DFT results

AlB2-type MnB₂ by DFT-PBEsol => cell volume per atom 7 Å3/atom [expt.: volume 7.92 Å³/atom (diffraction)]
Pt₅ScP in P4/mmm by PET-OMat-S (machine-learned potential) => cell volume per atom 16 Å3/atom